{"formula": "CdCl2-type NiCl2", "sg": "R-3m", "xc": "rev-vdW-DF2", "average volume per atom [Å³ per atom]": 19, "expt.": "volume = 20.31 Å³/atom (diffraction)"}
{"formula": "LiCrSSe", "sg": "R3m", "case": "(11-20) surface, 5.4 Å film", "xc": "GGA-PBE", "net magnetization [μB/atom]": 0.8}
{"formula": "AlB₅O", "sg": "C2/m, no. 12", "xc": "GGA-PBEsol", "E_form [eV atom⁻¹]": -0.5}
{"formula": "WGeSi", "sg": "Cmcm", "case": "As substituting for Si, 1 in 12", "xc": "GGA-PBEsol", "remark": "doubtful: it includes the strain energy of another functional's geometry", "substitution energy E_sub [eV]": 1.0}